First-principles data

* SrPt6B2 (P6/mmm): r2SCAN cell volume per atom 16.8 Å3/atom
* PbMg3Se2Te2 (Amm2): r2SCAN cell volume per atom 31.3 Å3/atom
* Mg2Hg2ZnS5 (R3m): PET-OMat-S (machine-learned potential) cell volume per atom 24.0 Å3/atom
* Ag2SbAlS4 (I-4): PET-OMat-S (machine-learned potential) cell volume per atom 24.6 Å3/atom
* AlSb (aluminium antimonide) (P6_3/mmc), under biaxial strain of -1% in the (0001) plane: MACE-MPA-0 (machine-learned potential) cell volume per atom 23.6 Å3/atom [expt.: unstrained AlSb (F-43m): volume = 28.86 Å³/atom (diffraction)]
* CaCdVO4 (Cm): HSE06 cell volume per atom 13.6 Å3/atom
* AlGa3TeSe2S (Pm): rVV10 cell volume per atom 26.7 Å3/atom
* Ta5Nb3Pt2 (Amm2): MACE-MPA-0 (machine-learned potential) cell volume per atom 17.7 Å3/atom